First-principles data

| Crystal | Symmetry | System | observed | Theory | Remark | Result |
|---|---|---|---|---|---|---|
| Cu<sub>4</sub>Rh<sub>2</sub>TiAl<sub>5</sub> | I4/mmm | - | - | PBEsol | doubtful: the cell and its end members may not have kept one structure | Cu<sub>2</sub>RhAl<sub>3</sub>–Cu<sub>2</sub>RhTi<sub>3</sub> mixing energy (P4/mmm endmembers as reference) -56.75 meV atom⁻¹ |
| Ti<sub>3</sub>Si<sub>5</sub>C<sub>8</sub> | P3m1 | P<sub>Si</sub> (site 1 of 5), 5% P substitution | - | r2SCAN | doubtful: the run may have ended in a false, metastable or unconverged electronic or spin state | total spin magnetic moment of the cell 0.071 Bohr magnetons |
| zinc-blende ZnPo | - | - | - | HISS | - | calculated smallest valence-to-conduction band gap at the same k-point 0.715 eV |
| Hf<sub>2</sub>PSe<sub>2</sub> | R-3m | Nb<sub>Hf</sub>, substituted fraction x = 1/14 | - | r2SCAN | doubtful: it includes the strain energy of another functional's geometry | substitution energy E<sub>sub</sub> 1.2 eV |
| Sr<sub>4</sub>Pd<sub>3</sub>AuZn<sub>4</sub> | Pm | - | - | PBEsol | - | longitudinal sound velocity v<sub>l</sub> (polycrystalline) 3.593 km s⁻¹; polycrystalline shear wave velocity 1.815 km s⁻¹; elastic Debye temperature θ<sub>D</sub> 216.7 K |
| Ti2NbPt3 | Imma | - | - | PBEsol | - | longitudinal sound velocity v<sub>l</sub> (polycrystalline) 5.095 km s⁻¹; polycrystalline shear wave velocity 2.688 km s⁻¹; elastic Debye temperature θ<sub>D</sub> 360.6 K |
| ScAg<sub>2</sub>Zn(010) slab | Cmcm | d<sub>slab</sub> = 10.2 Å | - | PBEsol | - | density of states N(E) averaged over approximately E<sub>F</sub> ± 0.2 eV 0.507 states/eV per atom |
| Zr<sub>2</sub>AuAg(110) slab | P4/mmm | d<sub>slab</sub> = 6.5 Å | - | HSEsol+SOC | doubtful: it includes the strain energy of another functional's geometry | surface energy 1.5 J/m2 |
| KCdBiCl6 | P312 | (11-20) surface, 13.8 Å film | - | vdW-DF3-opt1 | doubtful: it includes the strain energy of another functional's geometry | surface energy 0.3 J/m2 |
| 1T-silicon ditelluride | P-3m1 | Ni<sub>Si</sub>, substituted fraction x = 1/9 | - | r2SCAN+rVV10 | doubtful | lattice constant c 6.725 angstrom |
| Cs<sub>2</sub>La<sub>2</sub>Bi<sub>2</sub>S | I4/mmm | - | - | HSEsol | - | calculated energy gap 0.0 eV |
| Cd<sub>5</sub>S<sub>3</sub>Se<sub>2</sub> | Cm | As<sub>S</sub> (site 1 of 2), substituted fraction x = 1/9 | - | MS-B86bl | doubtful: it includes the strain energy of another functional's geometry | substitution energy E<sub>sub</sub> 2.1 eV |
| dihafnium sulfide | P6<sub>3</sub>/mmc | Sb<sub>Hf</sub>, substituted fraction x = 1/16 | - | PET-OMat-S (machine-learned potential) | - | substitution energy E<sub>sub</sub> 1.3 eV |
| ZrRh<sub>3</sub>B | Pm-3m | - | - | HSEsol | - | calculated HOMO-LUMO gap 0.000 eV |
| indium arsenide(001) slab | P4<sub>2</sub>/mnm | d<sub>slab</sub> = 8.6 Å | bulk InAs (cubic, F-43m): band gap 0.35 eV (293 K) | r2SCAN | - | calculated smallest valence-to-conduction band gap at the same k-point 1.031 eV |
| Zn<sub>6</sub>S<sub>3</sub>Se<sub>2</sub>Te | P3m1 | Li<sub>Zn</sub> (site 4 of 6), substituted fraction x = 1/18 | - | DD-r2SCANH | doubtful | total spin magnetic moment of the cell 0.000 Bohr magnetons; largest single-site spin moment (m<sub>max</sub>) 0.094 Bohr magnetons |
| HfTaAl<sub>4</sub> | F-43m | Zr<sub>Hf</sub>, substituted fraction x = 1/4 | - | MS0 | - | 589 nm reflectivity 54.12 %; 589 nm refractive index 4.105; absorption index k at 589 nm 3.119; 193 nm refractive index 1.385; absorption index k at 193 nm 2.709 |
| ScTiCo<sub>2</sub> | P4/mmm | - | - | PBEsol | - | density of states N(E) averaged over approximately E<sub>F</sub> ± 0.4 eV 0.802 states/eV per atom; spin polarization ratio near the Fermi energy 9.72 %; largest single-site spin moment (m<sub>max</sub>) 0.591 Bohr magnetons |
| Hf<sub>3</sub>Ti<sub>2</sub>S<sub>4</sub>Se<sub>6</sub> | Cm | atomically thin sheet, layer count 1 | - | r2SCAN | - | ionization potential (IP) 5.8 eV |
| BaSrCu<sub>3</sub>O<sub>5</sub> | Amm2 | - | - | PBEsol | - | cell volume per atom 14 Å^3/atom |
| In3AlAs2Sb2 | Pmm2 | Se substituting for As (next to 4 In), 1 in 8 | - | r2SCAN+SOC | doubtful: it includes the strain energy of another functional's geometry | substitution energy E<sub>sub</sub> 0.1 eV |
| Pu2O3 | P-3m1 | - | volume 15.10 Å³/atom (diffraction) | MACE-MPA-0 (machine-learned potential) | - | cell volume per atom 15 Å^3/atom |
| Ti2Pt | I4/mmm | (100) surface, 11.0 Å film | - | PET-MAD-S 1.6 (machine-learned potential) | - | surface energy 2.5 J/m2 |
| Ru<sub>7</sub>Co(11-20) slab | P-6m2 | d<sub>slab</sub> = 6.7 Å | - | LDA | - | electron work function 4.5 eV |
| CaSO4 | I41/a | In substituting for Ca, 1 in 8 | - | r2SCAN+D3(BJ) | - | substitution energy E<sub>sub</sub> 6.3 eV |
| Nb<sub>2</sub>Mo<sub>3</sub> | R-3m | - | - | PBEsol | - | formation enthalpy -0.1 eV atom⁻¹ |
| Ca<sub>2</sub>RhNiGe<sub>2</sub> | P-4m2 | neutral v<sub>Ca</sub>, supercell size: 24 atoms | - | r2SCAN+rVV10 | - | density of states N(E) averaged over approximately E<sub>F</sub> ± 0.4 eV 0.721 states/eV per atom |
| BiSeI | P21/m | - | BiSeI (Pnma): formation enthalpy -102.4 kJ/mol (powder, 298 K, EMF with an ionic-liquid electrolyte) | PET-OMat-S+D3(BJ) (machine-learned potential) | - | formation enthalpy -0.6 eV atom⁻¹ |
| Ba<sub>2</sub>SnSiS<sub>6</sub> | C2 | - | - | HSE06 | - | average distance from Si to its 4 nearest neighbors 2.135 angstrom; average distance from Sn to its 4 nearest neighbors 2.379 angstrom |
| RuRh<sub>5</sub>Al<sub>6</sub> | Immm | - | - | r2SCAN | - | formation enthalpy -1.1 eV atom⁻¹ |
| Ti<sub>6</sub>PtNiSi<sub>8</sub> | Pm | neutral v<sub>Ti</sub> (site 2 of 6), supercell size: 32 atoms | - | r2SCAN | - | density of states N(E) averaged over approximately E<sub>F</sub> ± 0.4 eV 0.550 states/eV per atom |
| Ni3Al | P63/mmc | (10-10) surface, 8.7 Å film | - | r2SCAN | - | density of states N(E) averaged over approximately E<sub>F</sub> ± 0.2 eV 0.760 states/eV per atom; spin polarization ratio near the Fermi energy -44.40 %; largest single-site spin moment (m<sub>max</sub>) 0.545 Bohr magnetons |